DFT (r2SCAN) run on In2Al5P3As4 (#160), [0001] axis strained uniaxially by -1.5% finished: calculated minimum vertical band gap = 2.068 eV
hybrid DFT (HSE06) run on CsK4H5 (C2/m), -0.5% biaxial strain in the (001) plane finished: calculated minimum vertical band gap = 3.990 eV
r²SCAN+rVV10 run on PdSiS3 (#12) finished: calculated minimum vertical band gap = 1.626 eV
PBEsol+D3 run on LiSO3F (#12), (001) in-plane biaxial strain of -1.5% finished: calculated minimum vertical band gap = 6.196 eV
r²SCANh run on Ca2Cd2AsS2Cl (#44), keeping the Ca2Mg2AsS2Cl lattice finished: calculated minimum vertical band gap = 1.772 eV
hybrid DFT (HSE06) run on BaSrS2O8 (R-3), at 10 GPa finished: calculated minimum vertical band gap = 8.605 eV
DD-RSH-CAM run on ordered Mg0.5Cd0.5S0.5Se0.5 (#160), (0001) in-plane biaxial strain of -2.25% finished: calculated minimum vertical band gap = 2.727 eV
hybrid DFT (HSE06) run on SrMg2N2 (#164), [1-100] axis strained uniaxially by +0.75% finished: calculated minimum vertical band gap = 2.853 eV
MS1 run on LiHfRhGe (#216) finished: calculated minimum vertical band gap = 2.087 eV
DFT (PBEsol) run on Sr3SSe2 (P-3m1) finished: calculated minimum vertical band gap = 2.611 eV
GW (G0W0@r²SCAN) run on Ga3Al2P5 (Imm2) finished: calculated minimum vertical band gap = 2.353 eV
hybrid DFT (HSE06) run on NaSr2NSe (#123) finished: calculated minimum vertical band gap = 0.880 eV, median photon energy hν for optical transitions = 5.464 eV
DFT-LDA run on Ag2CO3 (#11), at 2.5 GPa finished: calculated minimum vertical band gap = 1.228 eV
hybrid DFT (HSE06) run on MgZrIrIn (#216) finished: calculated minimum vertical band gap = 1.874 eV, mh* (harmonic average over directions) = 0.522 m_0, VRH shear modulus G = 58.64 GPa, modulus of elasticity (Hill average) = 154.9 GPa, elastic stiffness constant C11 = 178.0 GPa, elastic stiffness constant C12 = 127.7 GPa
hybrid DFT (HSE06) run on ordered Sc0.75Al0.25N (#65) finished: calculated minimum vertical band gap = 1.314 eV
evGW@r²SCAN run on KAuGe2 (P4/mmm) finished: calculated minimum vertical band gap = 1.682 eV
HISS run on arsenopyrite-type FeAsTe finished: calculated minimum vertical band gap = 1.808 eV
hybrid DFT (HSE06) run on MgSiO3 (#72) finished: calculated minimum vertical band gap = 6.587 eV [observed: MgSiO3 (enstatite, Pbca): band gap = 8.8 eV (300 K, normal-incidence specular reflectance)]
r²SCANh run on InAlP2 (P-4m2) finished: calculated minimum vertical band gap = 2.252 eV [observed: In0.5Al0.5P (zincblende random alloy, F-43m): smallest direct gap = 2.6 eV (film, low-temperature optical absorption)]
hybrid DFT (HSE06) run on Li3VO4 (C2/m) finished: calculated minimum vertical band gap = 2.435 eV [observed: Li3VO4 (Pmn21): optical gap = 3.87 eV (single crystal, UV-visible transmission edge)]
hybrid DFT (HSE06) run on MgCdHgTe3 (Cm) finished: calculated minimum vertical band gap = 1.490 eV
HISS run on Pb4Hg2SnTe7 (#160) (remark: doubtful: the gap is so narrow that the bands may be crossed or inverted) finished: calculated minimum vertical band gap = 0.640 eV
hybrid DFT (HSE06) run on CuAl3As2Se2 (#115) finished: calculated minimum vertical band gap = 2.070 eV
HSE12s run on CaF2 (#225) finished: calculated minimum vertical band gap = 10.21 eV [observed: smallest direct gap = 12.1 eV (far-UV reflectance)]